Simulation summary

Compound	Space group	System	Method	Remark	Result	measured
CuAu-ordered InGaP2	P-4m2	-	GGA-PBEsol	-	lattice parameter a 3.989 angstrom; c-axis lattice parameter 5.688 angstrom; density 4.522 g/cm³; mean nearest-neighbor separation 2.417 angstrom; minimum first-shell coordination distance d_min of Ga 2.382 angstrom; largest Ga–ligand distance in the first coordination shell 2.382 angstrom	-
Cr2S3Se	P3m1	-0.5% biaxial strain in the (0001) plane	DFT-LDA	-	calculated direct gap Eg,dir 0.571 eV	-
C12H6S6	C2/c	same cell size and shape as C12H6Se6	B3LYP	-	calculated direct gap Eg,dir 2.264 eV	-
Zn2Hg2STe3	P3m1	-	GGA-PBEsol	-	lowest ω_opt(Γ) (< 0 if imaginary) 16.49 1/cm	-
CsIn5S8	C2/m	-	r²SCAN	-	lattice parameter a 19.19 angstrom; cell length b 3.891 angstrom; c-axis lattice parameter 9.390 angstrom; density 4.673 g/cm³; mean nearest-neighbor separation 2.611 angstrom; cell angle beta (conventional cell) 102.4 degrees	-
tungsten disulfide	P-6m2	-	rVV10	-	hole eff. mass (directional harmonic avg.) 0.873 m_0	WS2 (single layer, P63/mmc): hole mass = 0.4 m_e (monolayer, film, 110 K, ARPES)
ZrTiVN3	P3m1	-	WC	doubtful: it includes the strain energy of another functional's geometry	formation enthalpy -1.63 eV/atom	-
silver tricyanomethanide	Ima2	-	r2SCAN+D3(BJ)	doubtful	average electron effective mass 3.51 m_0	-